Simulation summary

Compound, Space group, Case, Theory, Remark, Result, expt.
hexagonal LiBrF2, P63/mmc, -, r²SCAN+D3(BJ), without LO-TO splitting, top zone-centre optical mode 532 cm^-1, -
orthorhombic KNa5H4F2, Cmmm, -, MS0, -, formation energy -1.11 eV/atom, -
monoclinic SnCl2, C2/m, +2.4% equibiaxial strain in (100), optB86b-vdW, -, calculated VBM–CBM gap 1.92 eV, "unstrained SnCl2 (Pnma): band gap = 3.9 eV (300 K, diffuse reflectance)"
cubic Sc4P3Se, Pm-3m, -, r²SCAN+SOC, -, V/N 19.1 Å3/atom, -
Ni2CuZn, C2/m, on the lattice of Ir2CuZn, LDA (VWN), -, calculated VBM–CBM gap 0.00 eV, -
trigonal InAlN2, P3m1, "[0001] axis strained by +1.5%, remaining dimensions unchanged", HSE06@PBE, -, calculated smallest direct gap 1.904 eV, "Al0.5In0.5N (alloy, wurtzite, P63mc): optical gap = 2.56 eV (film, sputtered on sapphire, degenerate n-type 10^20-10^21 cm-3, Burstein-Moss shifted)"
trigonal GaAlN2, P3m1, 3 GPa, HSE06@PBE, -, calculated VBM–CBM gap 4.35 eV, -
SrNi2As2, I4/mmm, +3% biaxial strain in the (100) plane, PBEsol, -, V/N 17.9 Å3/atom, -
Sn2SiGe4C, Cm, -, GFN1-xTB (tight binding), -, highest phonon frequency at q = 0 for the cell used in the calculation 673.9 cm^-1, -
NaAg3HfSe4, P-43m, -, PET-OMAD-S (machine-learned potential), -, formation energy -0.65 eV/atom, -
monoclinic Co4Al4SiGe, C2/m, -, PET-OMat-S (machine-learned potential), -, transverse sound velocity vt of the polycrystalline aggregate 3.912 km s⁻¹; ΘD (elastic) 546.5 K, -
tetragonal Al5N2As3, I-4m2, -, PET-OMat-S (machine-learned potential), -, V/N 17.2 Å3/atom, -